## SnZrLaKO6 [I4/mmm, No. 139]
SevenNet-0 (machine-learned potential) results
remark: doubtful: the cell and its end members may not have kept one structure
mixing enthalpy with respect to P4/mmm KLaSn2O6 and P4/mmm KLaZr2O6: -24.36 meV atom⁻¹

## Sn2Rb2O3 [R-3m, No. 166], calcium atom occupying a rubidium lattice site (site 1 of 2), substituted fraction x = 1/8
DFT (PBE) results
lattice parameter a: 6.175 angstrom
c lattice constant: 15.19 angstrom
average nearest-neighbor distance at the 6-coordinate dopant site: 2.736 angstrom
relative change in mean atomic volume: -3.931 %

## CdHgSTe [P3m1], (11-20) surface, 8.9 Å film
hybrid DFT (HSE06) results
calculated band gap: 1.8 eV

## Mo2SSe2Te [P3m1, No. 156], phosphorus atom occupying a tellurium lattice site, substituted fraction x = 1/4
PBE+D3(BJ) results
lattice parameter a: 3.284 angstrom
c lattice constant: 12.59 angstrom
average nearest-neighbor distance at the 3-coordinate dopant site: 2.450 angstrom
relative change in mean atomic volume: -2.072 %

## SnSTe [Pm], sheet, 1 layer
PBE+D3(BJ) results
calculated band gap: 0.0 eV

## AlYSi(100) surface [Cmcm, No. 63], slab thickness = 6.0 Å
AM05 results
work function Φ: 3.1 eV

## Cd6S5Se [P3m1], As substituting for Se, 1 in 4
r²SCAN+D3(BJ)-ATM results
remark: doubtful: the moment doesn't fit the electron count, so bands are partly filled on this k-mesh
net spin magnetisation per cell: 0.778 μB
maximum local spin moment: 0.233 μB

## HfZrTiN3 [Imm2], (010) surface, 4.4 Å film
DFT (PBE) results
remark: doubtful: it includes the strain energy of another functional's geometry
E_surf: 1.4 J/m²

## NbAl2Ga [I-4m2]
MACE-MPA-0 (machine-learned potential) results
mixing enthalpy with respect to I4/mmm NbGa3 and I4/mmm NbAl3: -11.08 meV atom⁻¹

## InAlAsP [P3m1], neutral P interstitial, 36-atom cell
DFT-LDA results
remark: doubtful
net spin magnetisation per cell: 0.000 μB
maximum local spin moment: 0.000 μB

## CeTe [Pm-3m], (110) surface, 5.3 Å film
DFT-LDA results
work function Φ: 3.1 eV

## lutetium tantalate [Pc, No. 7]
PET-MAD-S 1.6 (machine-learned potential) results
atomic volume: 12 A^3/atom
measured: LuTaO4 (P2/c): volume 11.92 Å³/atom (diffraction)

## Mo3WSeTe7 [Pm, No. 6]
PBE+D3(BJ) results
formation enthalpy: -0.2 eV per atom

## SmMn2Si2 [I4/mmm], Mo substituting for Mn, under -3% of biaxial strain in the (001) plane (on the ordered crystal's own axes), 10% Mo
DFT (PBEsol) results
lattice parameter a: 3.762 angstrom
c lattice constant: 10.81 angstrom
average nearest-neighbor distance at the 4-coordinate dopant site: 2.464 angstrom
relative change in mean atomic volume: 1.123 %

## ordered CdTe0.5Se0.5 [P4/mmm, No. 123]
PET-OMat-S (machine-learned potential) results
atomic volume: 26 A^3/atom

## AlScSe3 [P3m1, No. 156]
MACE-MPA-0+D3(BJ) (machine-learned potential) results
formation enthalpy: -1.3 eV per atom

## ordered HfSe1.5S0.5 [Cm, No. 8]
PBE+D3(BJ) results
average interlayer spacing: 6.010 angstrom

## ZnCdMgS2O [Cmc21, No. 36]
DFT (PBE) results
formation enthalpy: -1.2 eV per atom

## HgCdSSe [P3m1, No. 156]
MACE-MPA-0+D3(BJ) (machine-learned potential) results
formation enthalpy: -0.4 eV per atom

## CoRuGeSi(001) surface [P21, No. 4], slab thickness = 14.1 Å
DFT-LDA results
total magnetic moment per atom: 0.1 μ_B/atom

## NbTiSr2O6 [P4/mmm, No. 123]
WC results
atomic volume: 12 A^3/atom

## B2 HfCo [Pm-3m]
DFT (PBEsol) results
remark: not the ground state; doubtful
density of states N(E) averaged over approximately EF ± 0.2 eV: 0.880 states/eV per atom
spin polarisation near the Fermi level: -2.31 %
maximum local spin moment: 0.869 μB

## CaSrC2O6 [Pmc21, No. 26], neutral oxygen vacancy defect (site 1 of 4), supercell size: 40 atoms, reference: pure elements
WC results
defect formation enthalpy ΔHf: 4.8 eV

## SnSe, (110) film, about 11 Å thick
DFT (PBEsol) results
remark: doubtful: the k-mesh, or the interpolation on it, may be too coarse
work function Φ: 4.1 eV

## 3R-tungsten disulfide [R3m, No. 160], two-dimensional structure, 2-layer
LDA (VWN) results
average electron effective mass: 0.64 m_0

## PdCo3 [Pmm2, No. 25], copper atom occupying a cobalt lattice site (site 3 of 3), Cu doping level: 8.33%
DFT-LDA results
lattice parameter a: 2.549 angstrom
lattice parameter b: 4.037 angstrom
c lattice constant: 4.386 angstrom
average nearest-neighbor distance at the 12-coordinate dopant site: 2.533 angstrom
relative change in mean atomic volume: 0.554 %

## alpha-sodium cobalt oxide(11-20) surface, slab thickness = 5.9 Å
PW91 results
remark: doubtful: so small a gap may close between the k-points
calculated band gap: 0.0 eV

## MnZn [Pm-3m], (110) surface, 4.2 Å film
WC results
remark: doubtful: it includes the strain energy of another functional's geometry
E_surf: 1.9 J/m²

## Sr2RuNbO6 [I4/m], neutral O vacancy (4-fold site), 30-atom cell, from the pure elements
DFT (r2SCAN) results
remark: doubtful: it includes the strain energy of another functional's geometry
defect formation enthalpy ΔHf: 4.9 eV

## AlGa5N6(10-10) surface [P31m, No. 157], slab thickness = 9.6 Å
DFT (PBE) results
ionization energy: 5.9 eV

## chalcopyrite silver gallium telluride, lead atom occupying a gallium lattice site, substituted fraction x = 1/8
hybrid DFT (HSE06) results
maximum local spin moment: 0.100 μB

## NbW [Cmmm], (010) surface, 9.1 Å film
BLYP results
remark: doubtful: it includes the strain energy of another functional's geometry
E_surf: 2.1 J/m²